DFT results

According to BLYP, TiTa (space group Pmm2) has a volume of 18.3 Å³ per atom.

According to r2SCAN, ordered GaAs0.75Sb0.25 (space group R3m) (-2.4% (0001) biaxial strain) has a volume of 23.3 Å³ per atom.

According to PBE+D3(BJ), ZnGeN2 (space group P3m1) (+1.5% (0001) biaxial strain) has a volume of 12.1 Å³ per atom. When unstrained ZnGeN2 (Pna21) is measured, the volume is 11.40 Å³/atom (diffraction).

At the LDA level, NiAs-type MoN (space group P63/mmc) shows a volume of 9.7 Å³ per atom. Experiment gives MoN (P63mc) a volume of 10.01 Å³/atom (diffraction).

According to PBE, Y3InN4 (space group R-3m) has a volume of 14.3 Å³ per atom.

At the LDA level, TaNb2C3 (space group Immm) (-1% (001) biaxial strain) shows a volume of 10.7 Å³ per atom.

At the vdW-DF-C09 level, InGa2As3 (space group P3m1) (+1.6% (10-10) biaxial strain) shows a volume of 25.7 Å³ per atom.

At the revPBE level, 3C-Ag shows a volume of 18.5 Å³ per atom. In experiments on it, the volume is 16.87 Å³/atom (diffraction).